{"formula": "Ra2TeF2", "sg": "I4/mmm", "case": "arsenic substituting for tellurium, 1 out of 5", "xc": "BEEF-vdW", "remark": "doubtful: differences from other cells or methods may come from unequal k-meshes, smearings or other settings", "highest spin moment of any atom [μ_B]": 0.286}
{"formula": "La8Ga6AlTl", "sg": "Fmm2", "xc": "r2SCAN meta-GGA", "average distance between Tl and its 2 nearest neighbours [Å]": 2.828}
{"formula": "K2MgGeS4", "sg": "I-42m", "case": "(100)-oriented surface, 3.8 Å slab", "xc": "HSE06 hybrid DFT", "calculated Eg^dir [eV]": 3.821}
{"formula": "fergusonite LuNbO4", "sg": "C2/c", "case": "sulfur substituting for oxygen (3-fold site), 1 out of 16", "xc": "r2SCAN meta-GGA", "ΔE_sub [eV]": 4.46}
{"formula": "ZrHfO4", "sg": "I41/a", "xc": "N12", "bulk modulus B0 [GPa]": 200}
{"formula": "Mg3Pd3Ga2", "sg": "Cmcm", "case": "(010)-oriented surface, 9.9 Å slab", "xc": "HSE12s", "electronic DOS in a window of about ±0.2 eV centered on the Fermi energy [states/eV per atom]": 0.301}
{"formula": "CdS", "sg": "R3m", "case": "bismuth substituting for sulfur (site 3 of 3), 1 out of 12", "xc": "HSE06 hybrid DFT", "remark": "doubtful", "total spin moment per cell [μ_B]": 1}
{"formula": "Pd6MgIn", "sg": "Cmmm", "xc": "GGA-PBEsol", "cell volume per atom [A^3/atom]": 15.3}
{"formula": "Cs4Se2TeS3", "sg": "P1", "xc": "HSEsol", "calculated bandgap [eV]": 1.75}
{"formula": "MnPt2Zn8", "sg": "Immm", "case": "(001) surface, 10.5 Å film", "xc": "r2SCAN meta-GGA", "remark": "not the ground state", "specific surface energy [J/m2]": 1.54}
{"formula": "AlB2-type HfB2", "sg": "P6/mmm", "case": "zirconium substituting for hafnium, 1 out of 8", "xc": "LDA+SOC", "electronic DOS in a window of about ±0.4 eV centered on the Fermi energy [states/eV per atom]": 0.095}
{"formula": "Sr2Pd3Au3Ga2", "sg": "C2/m", "xc": "v2-sregTM", "power reflection coefficient at 589 nm [%]": 63.12, "n at 589 nm": 1.801, "n at 193 nm": 1.322, "extinction coefficient k at 193 nm": 1.270}
{"formula": "Ni7AgAu4In4", "sg": "P-43m", "xc": "GGA-PBEsol", "power reflection coefficient at 589 nm [%]": 48.83, "extinction coefficient k at 589 nm": 2.681, "extinction coefficient k at 193 nm": 1.930}
{"formula": "Zr6AuSn2", "sg": "P31m", "case": "neutral tin self-interstitial, 27-site supercell", "xc": "r2SCAN meta-GGA", "electronic DOS in a window of about ±0.4 eV centered on the Fermi energy [states/eV per atom]": 0.707}
{"formula": "GeI2", "sg": "R-3m", "case": "Te substituting for I (site 2 of 3), 4.17% Te", "xc": "HSE06 hybrid DFT", "calculated largest eigenvalue gap in the neighborhood of the Fermi level [eV]": 1.948, "calculated HOMO-LUMO gap [eV]": 0.095, "highest spin moment of any atom [μ_B]": 0.276, "measured": "undoped GeI2 (P-3m1): band gap = 2.59 eV (optical measurement)"}
{"formula": "BaRh2In", "sg": "R-3m", "case": "(11-20) surface, 11.5 Å film", "xc": "optB86b-vdW", "electronic DOS in a window of about ±0.2 eV centered on the Fermi energy [states/eV per atom]": 0.681}
{"formula": "ZrNiGa", "sg": "P-62m", "case": "hafnium substituting for zirconium, 1 out of 9", "xc": "r2SCAN meta-GGA", "electronic DOS in a window of about ±0.4 eV centered on the Fermi energy [states/eV per atom]": 0.426}
{"formula": "MgSnS2", "sg": "Pmmm", "case": "neutral sulfur self-interstitial, 24-site supercell", "xc": "r2SCAN meta-GGA", "electronic DOS in a window of about ±0.4 eV centered on the Fermi energy [states/eV per atom]": 0.012}
{"formula": "NaBeP", "sg": "P6_3/mmc", "case": "(11-20)-oriented surface, 3.7 Å slab", "xc": "SOGGA", "specific surface energy [J/m2]": 0.98}
{"formula": "La3Ag2Zn", "case": "(110) film, about 11 Å thick ({110} on the underlying cubic axes)", "xc": "HSE06 hybrid DFT", "work function Φ [eV]": 2.85}
{"formula": "In2TeSe", "sg": "Cm", "case": "arsenic substituting for selenium, 1 out of 9", "xc": "r2SCAN+D4", "remark": "doubtful", "total spin moment per cell [μ_B]": 0.500, "highest spin moment of any atom [μ_B]": 0.123}
{"formula": "Rh3Cu3S8", "sg": "R-3m", "xc": "optB88-vdW", "electronic DOS in a window of about ±0.4 eV centered on the Fermi energy [states/eV per atom]": 0.644}
{"formula": "Fe5CoPt4", "sg": "Pmmm", "case": "(110) surface, 8.6 Å film", "xc": "vdW-DF2", "net spin moment [μB per atom]": 1.70}
{"formula": "ScPdIn2", "sg": "C2/m", "xc": "GGA-PBEsol", "electronic DOS in a window of about ±0.4 eV centered on the Fermi energy [states/eV per atom]": 0.581}
{"formula": "Hf2TaNbGe2", "sg": "Immm", "xc": "GGA-PBEsol", "remark": "without LO-TO splitting", "maximum zone-center phonon frequency (no LO-TO splitting) [cm⁻¹]": 281}
{"formula": "HfRuPtSi2", "sg": "I-4m2", "case": "(100)-oriented surface, 3.9 Å slab", "xc": "r2SCAN+rVV10+SOC", "remark": "doubtful: it includes the strain energy of another functional's geometry", "specific surface energy [J/m2]": 2.16}
{"formula": "TiSnSSe3", "sg": "Pm", "case": "freestanding sheet, 2-layer-thick film", "xc": "r2SCAN+D3(BJ)", "average nearest-neighbor distance [Å]": 2.550, "out-of-plane distance between the outermost atoms [Å]": 9.218, "average interlayer spacing [Å]": 6.086}
{"formula": "YScN2", "sg": "R-3m", "case": "neutral yttrium vacancy, 28-site supercell", "xc": "v2-sregTM", "remark": "doubtful: the moment doesn't fit the electron count, so bands are partly filled on this k-mesh", "total spin moment per cell [μ_B]": 1.797, "highest spin moment of any atom [μ_B]": 0.185}
{"formula": "InCuHfSe3", "sg": "Cmcm", "xc": "r2SCAN+rVV10", "calculated largest eigenvalue gap in the neighborhood of the Fermi level [eV]": 0.553, "calculated HOMO-LUMO gap [eV]": 0.553}
{"formula": "Ca2HgSn", "sg": "Fm-3m", "case": "(110) surface, 10.7 Å film", "xc": "r2SCAN+SOC", "specific surface energy [J/m2]": 0.66}
{"formula": "Mg3YCu3", "case": "(0001)-oriented film, slab thickness of about 9 Å, indexed in the ordered cell, Mg atoms nearest the surface replaced with Li", "xc": "r2SCAN meta-GGA", "work function Φ [eV]": 3.28}
{"formula": "MgCd6Se3Te4", "sg": "R3m", "case": "neutral tellurium vacancy (site 3 of 4), 42-site supercell", "xc": "HSE06 hybrid DFT", "calculated largest eigenvalue gap in the neighborhood of the Fermi level [eV]": 1.283, "calculated HOMO-LUMO gap [eV]": 1.283}